Simulation summary

crystal	space group	case	measured	method	remark	result
Pt$_{2}$Se$_{3}$Te	No. 164	-	-	r²SCAN+D3(BJ)	-	volume 21.6 Å³ per atom
PdPtSe$_{3}$S	No. 4	-	-	r²SCAN+rVV10	-	mean electron mass 0.43 electron masses
HgSnSeTe	No. 6	under biaxial strain of +1.6% in the (100) plane	-	rVV10	doubtful: the k-mesh, or the interpolation on it, may be too coarse	density of states within about 0.2 eV of the Fermi level 0.435 states/eV per atom
Mn2CoNiP2	Pmn21	-	-	MACE-MPA-0 (machine-learned potential)	-	volume 11.3 Å³ per atom
Zn$_{2}$TeSe	No. 187	-	-	SevenNet-l3i5 (machine-learned potential)	without LO-TO splitting	top optical phonon 252 cm⁻¹
GaBP2	P-6m2	-	-	rev-vdW-DF2	-	elastic constant C13 2.76 GPa; elastic constant C33 19.77 GPa; elastic constant C44 4.46 GPa; Poisson's ratio (Hill average) 0.299
hexagonal MoSi$_{2}$	-	-	MoSi2 (I4/mmm): volume = 13.42 Å³/atom (diffraction)	r2SCAN meta-GGA	-	volume 13.3 Å³ per atom
SnTe	R3m	-	SnTe (Fm-3m): Poisson's ratio = 0.267 (isotropic average of measured elastic constants), longitudinal speed of sound = 3.25 km/s (ultrasonic pulse echo), transverse speed of sound = 1838 m/s, or 1.838 km/s; SnTe (cubic NaCl, Fm-3m): Debye temperature = 175 K (calorimetric, three-dimensional Debye fit, 50 K to room temperature)	PET-OMat-S (machine-learned potential)	-	elastic constant C44 23.34 GPa; Poisson's ratio (Hill average) 0.253; longitudinal speed of sound in a polycrystal 2.748 km/s; transverse speed of sound in a polycrystal 1.580 km/s; elastic Debye temperature 162.5 K
HgCsAs$_{3}$O$_{6}$	No. 146	-	-	DFT (PBEsol)	-	hole mass (harmonic mean over directions) 0.926 m_e
Ag6InSn	P4/mmm	-	-	PET-OMat-S (machine-learned potential)	-	elastic constant C44 23.68 GPa
Ti$_{2}$SrEuO$_{6}$	No. 121	-	-	DFT (PBEsol)	-	net moment 0.68 μB per atom
NbVC$_{2}$	No. 187	-	-	MS2	-	density of states within about 0.2 eV of the Fermi level 0.506 states/eV per atom; mean Fermi velocity 4.123 10⁵ m/s
HfIr2NiSi4	Pm	+1.6% biaxial strain in the (010) plane	-	DFT (PBE)	-	lattice constant a 5.087 Å; lattice constant b 3.701 Å; lattice constant c 6.473 Å; density 10.15 g/cm³; mean distance to the nearest neighbour 2.399 Å; shortest distance from Hf to its first shell of neighbours 2.671 Å
NiRb$_{2}$As$_{2}$O$_{7}$	No. 18	-	-	PBE+U	-	largest spin moment on one atom 1.810 μB
Fe$_{8}$NbHf$_{3}$	No. 156	spin polarization neglected	-	DFT-LDA	doubtful: it includes the strain energy of another functional's geometry	energy relative to the ferromagnetic start -64.22 meV per Fe atom
Ir$_{7}$PtGe$_{7}$Si	No. 8	-	-	DFT (PBEsol)	-	density of states within about 0.4 eV of the Fermi level 0.375 states/eV per atom
Al$_{2}$PSb	No. 166	-	-	DFT (PBEsol)	-	density of states within about 0.2 eV of the Fermi level 0.372 states/eV per atom; mean Fermi velocity 8.741 10⁵ m/s
2H-WSe$_{2}$	-	under biaxial strain of -0.75% in the (0001) plane	unstrained WSe2 (P63/mmc): smallest direct gap = 1.69 eV (0 K, reflectance of the A exciton)	rev-vdW-DF2	-	calculated smallest direct gap 1.611 eV
BiGaPt$_{2}$	No. 59	under biaxial strain of -3% in the (001) plane, other dimensions fixed	-	SCAN	-	density of states within about 0.2 eV of the Fermi level 0.341 states/eV per atom
YAl3O6	R3	-	-	GW (G0W0@PBE)	-	calculated band gap 7.49 eV
Ni$_{2}$BaGeAs	No. 12	C2/m-ordered, unlike-pair fraction 56%	-	WC	-	density of states within about 0.4 eV of the Fermi level 0.610 states/eV per atom
scheelite WCaO$_{4}$	-	-	density = 6.119 g/cm³ (scheelite, single crystal, 298 K), a = 5.242, c = 11.372 Å (scheelite, 298 K, X-ray diffraction)	r2SCAN meta-GGA	-	density 6.089 g/cm³; mean distance to the nearest neighbour 1.906 Å; lattice constant a 5.258 Å; lattice constant c 11.36 Å; mean distance from the Ca site to its 8 nearest neighbours 2.457 Å
ZnSn$_{3}$O$_{4}$	No. 25	under biaxial strain of -1.5% in the (001) plane	-	HSE06@PBE	-	calculated band gap 0.73 eV
MoVS4	P-3m1	-	-	PBE+D3(BJ)	-	density of states within about 0.4 eV of the Fermi level 0.275 states/eV per atom; spin polarisation near the Fermi level -18.00 %; largest spin moment on one atom 0.716 μB
HgNiO$_{2}$	No. 14	-	-	DFT (PBEsol)	-	density 9.544 g/cm³; mean distance to the nearest neighbour 1.909 Å; lattice constant a 5.105 Å; lattice constant b 4.026 Å; lattice constant c 5.162 Å; β of the conventional cell 107.2 °
GaIn$_{3}$Se$_{4}$	No. 156	under uniaxial strain of -1.5% in the [1-100] direction	-	PBE+D3(BJ)	-	mean electron mass 0.08 electron masses
SnZrSe$_{4}$	-	atomically thin sheet, uniaxial strain of +0.5% in the sheet plane, transverse to the shortest primitive vector	-	DFT (PBE)	-	calculated band gap 0.00 eV
BaSrHfZrO6	Pmmm	-	-	DFT (PBE)	-	mean electron mass 0.51 electron masses
HfMnO$_{3}$	No. 148	-	-	DFT (PBE)	doubtful	hole mass (harmonic mean over directions) 5.034 m_e
Zr4Mo2CN	P-3m1	-	-	DFT-LDA	-	density of states within about 0.2 eV of the Fermi level 1.095 states/eV per atom
Sr5Bi3	P63/mcm	+0.75% uniaxial strain along [1-100]	-	DFT (PBEsol)	-	mean transverse strain -0.178 %
NiCoSi$_{4}$	No. 123	under biaxial strain of -2% in the (001) plane	-	GFN1-xTB (tight binding)	without LO-TO splitting	top optical phonon 370 cm⁻¹